hybrid DFT (HSE06) predicts that SrLu2S4 (Cmcm) has a calculated least direct gap of 2.58 eV and a calculated band gap with spin-orbit coupling of 2.17 eV.

DFT (r2SCAN) gives Bi3Al5O12 (Ia-3d) (remark: with most of the surface rearranged) a mean surface energy of the equilibrium shape of 1.23 J/m², a flatness of the equilibrium shape of 1, an elongation of the equilibrium shape of 1 and a formation energy of a 5 nm particle of -2.405 eV per atom.

DFT (r2SCAN) gives a (001)-oriented surface of RuPt (P4/nmm) a work function of 5.4 eV.

DFT (r2SCAN) predicts that BiAsO3 (P21/c) has a density of 6.40 g/cm³, an energy above competing phases of 34 meV/atom and a cohesive energy of 4.04 eV/atom.

r²SCAN, against HSE06's band edges predicts that a H_i center in B3As2P (Cc) has a defect's donor level, below the conduction-band bottom of 1.14 eV, a defect's deepest level, from the nearer band edge of 0.70 eV, a defect's acceptor level, above the valence-band top of 1.31 eV and a formation energy of interstitial H⁺ at the valence-band top of 2.25 eV.

DFT (r2SCAN) predicts that W2MoAu2Si5 (P4/nmm) has a volume of 15 Å³ per atom.

DFT (LDA) predicts that ScHf3P4 (Pm-3m) (compare: mixture) has a volume in LDA of 17.08 Å³ per atom and a formation energy in LDA of -1.422 eV per atom.

Experimentally, PbAl2O4 (Ama2) has a volume of 14.14 Å³/atom (diffraction). DFT (r2SCAN) gives PbAl2O4 (Ama2) a volume of 14 Å³ per atom.

HSE06, as a correction to r²SCAN+rVV10 gives the (010) surface of NbVO2F6 (Amm2) an ionisation energy by HSE06 of 10.89 eV and an electron affinity by HSE06 at the most stable face of 7.01 eV.

DFT (r2SCAN) predicts that a (0001)-oriented surface of ScFeOs2Al2 (P-3m1) has a surface energy of 2.2 J/m².

DFT (r2SCAN) gives LiMgOF (P4/mmm) a volume of 9 Å³ per atom.

DFT (r2SCAN) gives MgCdZn2S4 (I-42m) a magnetic moment of 0.0 μB per atom.

r²SCAN+rVV10 gives Zn2PdRe2TeO14 (P-31c) a density of 6.10 g/cm³, an energy above competing phases of 3 meV/atom and a cohesive energy of 4.74 eV/atom.

DFT (r2SCAN) predicts that Hf2BN (R3m) has a volume of 12 Å³ per atom.

GW (G0W0 from r²SCAN) gives Hf3ZrSi4O16 (P-4m2) a calculated band gap of 7.5 eV.

r²SCAN+rVV10 predicts that RbYHf2O6 (P4/mmm) has a shear modulus of 28 GPa and a Young's modulus of 75 GPa.

DFT (r2SCAN) predicts that ZrTe (R-3m) has a density of 6.94 g/cm³, a cohesive energy of 4.88 eV/atom and a states at Fermi level of 0.283 per eV per atom.

hybrid DFT (HSE06) gives La7Ti8Sb8AsO48 (P1) a volume of 13 Å³ per atom.

rev-vdW-DF2 predicts that MgTlAs (R-3m) has a density of 6.21 g/cm³, an energy above competing phases of 9 meV/atom and a states at Fermi level of 0.07 per eV per atom.

DFT-PBEsol predicts that CoPt2Al2 (I4/mmm) has a magnetic moment of 0.0 μB per atom.

DFT (r2SCAN) predicts that Zn5S3F4 (P21212) has an electronic permittivity by r2SCAN of 4.11.

When KH2PO4 (I-42d) is measured, the formation enthalpy is -1568 kJ/mol (298 K). DFT (r2SCAN) gives KH2PO4 (Fdd2) a formation energy of -2.0 eV per atom.

DFT (r2SCAN) predicts that a (01-18)-oriented surface of Ni2Cu3Al3 (R-3m) (remark: on (01−18), next to Ni) has a barrier to splitting adsorbed H2 in r2SCAN of 0.10 eV.

DFT (r2SCAN) gives a (011)-oriented surface of HfH2S (Pmmn) a surface energy of 0.6 J/m².